- rhombohedral InAl5N4As2 in R3, no. 146, +1.6% (0001) biaxial strain: vdW-DF3-opt2 volume 16.3 Å³ per atom
- C40 vanadium disilicide in P6222, no. 180, -2.4% [11-20] uniaxial strain: LDA volume 12.0 Å³ per atom [experiment: unstrained VSi2 (P6422): volume 12.82 Å³/atom (diffraction)]
- trigonal Pb3Hf2ZrO9 in P3m1, no. 156: HSE06 volume 14.5 Å³ per atom
- triclinic K4NiP2S8 in P-1, no. 2: LDA volume 23.4 Å³ per atom
- tetragonal TiTaNiAu in P4mm, no. 99: SevenNet-l3i5 (machine-learned potential) volume 16.0 Å³ per atom
- orthorhombic MgCd2ZnO4 in Amm2, no. 38: PET-OMat-S (machine-learned potential) volume 14.5 Å³ per atom
- tetragonal RuSi2 in I4/mcm, no. 140: PET-OMat-S (machine-learned potential) volume 14.2 Å³ per atom
- rhombohedral Ga4C3 in R-3m, no. 166, +0.8% (0001) biaxial strain: HSE06 volume 12.5 Å³ per atom
- monoclinic TiSnS3Se in Cm, no. 8: rVV10 volume 22.9 Å³ per atom
- trigonal LaInGa in P3m1, no. 156: r2SCAN volume 26.8 Å³ per atom
- rhombohedral potassium trichloride (KCl3) in R-3m, no. 166: PBEsol volume 38.4 Å³ per atom
- tetragonal Pd4Pt4Ag in I4/mmm, no. 139: HSE12s volume 15.2 Å³ per atom
- tetragonal Y4SiGeS2 in I-4m2, no. 119: r2SCAN volume 23.4 Å³ per atom
- rhombohedral Cd4SSeTe2 in R3m, no. 160, +1% (0001) biaxial strain: HSE06 volume 31.5 Å³ per atom
- Y2Rh in Fm-3m: vdW-DF-C09 volume 25.2 Å³ per atom
- tetragonal Cs2KOI in P4/mmm, no. 123: PBEsol volume 36.2 Å³ per atom
- trigonal Sn2As2Te5 in P-3m1, no. 164, -2% (0001) biaxial strain: LDA volume 28.1 Å³ per atom
- triclinic Zr3PtS4Se2Te2 in P1, no. 1: LDA volume 22.7 Å³ per atom
- fluorite calcium fluoride: LDA volume 12.9 Å³ per atom [experiment: volume 13.59 Å³/atom (298 K, diffraction)]
- InGa4P2Sb3 in R3m, at 4 GPa: PBEsol volume 24.6 Å³ per atom
- monoclinic Sr2MnO3 in C2/m, no. 12: r2SCAN volume 14.7 Å³ per atom
- rhombohedral ordered ZnS0.5Se0.5 in R3m, no. 160: Stillinger-Weber (force field) volume 21.4 Å³ per atom
- orthorhombic Cs3PO2S2 in Imm2, no. 44: r2SCAN volume 30.4 Å³ per atom
- trigonal In5AlP4As2 in P3m1, no. 156, +1.6% (0001) biaxial strain: r2SCAN volume 26.3 Å³ per atom
- tetragonal CaPtGeH in P4/nmm, no. 129: BEEF-vdW volume 17.2 Å³ per atom
- rhombohedral Cd5SSe2Te2 in R3m, no. 160: PBEsol volume 29.7 Å³ per atom
- rhombohedral scandium(III) sulfide (Sc2S3) in R-3c, no. 167, -0.8% (11-20) biaxial strain: r2SCAN+rVV10 volume 20.8 Å³ per atom
- trigonal NaCaLaF6 in P3, no. 143: PET-MAD-S 1.6 (machine-learned potential) volume 13.2 Å³ per atom
- rhombohedral CdGaAsS in R3m, no. 160: HSE06 volume 24.1 Å³ per atom
- RuIn3 in P42/mnm: PET-OMat-S (machine-learned potential) volume 23.1 Å³ per atom
- Zr3PdAu5Al3 in Imm2: EAM (force field) volume 19.1 Å³ per atom
- B3 beryllium telluride, +1.2% (110) biaxial strain: PET-OMAD-S (machine-learned potential) volume 22.5 Å³ per atom